First-principles data

scheelite-type HfO4Si (I4_1/a) by r2SCAN+rVV10 → magnetic moment 0.00 μB/atom
Al3Co2La3 (Cmcm) by r²SCAN → magnetic moment 0.26 μB/atom
CoLaNd2 (Pnma) by r²SCAN (remark: 4f moments left out) → magnetic moment 0.09 μB/atom
RbSn3Te4 (Cmmm) by r2SCAN+rVV10 → magnetic moment 0.00 μB/atom
CuMg24Te32Zn7 (P-42m) by r2SCAN+rVV10 → magnetic moment 0.00 μB/atom
triclinic CuO4W by r2SCAN+U+rVV10 → magnetic moment 0.00 μB/atom
Ag8Hg16In7PdSe32 (P1) by r2SCAN+rVV10 → magnetic moment 0.00 μB/atom
Ca6O8Ti (Fm-3m) by r²SCAN → magnetic moment 0.00 μB/atom
B2 LaTl by r2SCAN+rVV10 → magnetic moment 0.00 μB/atom
ScAu2 (I4/mmm) by r²SCAN → magnetic moment 0.00 μB/atom
Ge4Ni3Th3 (I-43d) by r²SCAN → magnetic moment 0.00 μB/atom
Te3Ti (P2_1/m) by r2SCAN+rVV10 → magnetic moment 0.00 μB/atom
Fe4Li9Na8O16 (P1) by r2SCAN+U → magnetic moment 0.00 μB/atom
AgCuZrTe3 (C2/m) by r2SCAN+rVV10 → magnetic moment 0.00 μB/atom
PtSc2Si (Fm-3m) by r²SCAN → magnetic moment 0.00 μB/atom
calcite-type BO3V (R-3c) by r2SCAN+U+rVV10 → magnetic moment 0.40 μB/atom [measured: net moment = 0.362 μB/atom (from static magnetisation)]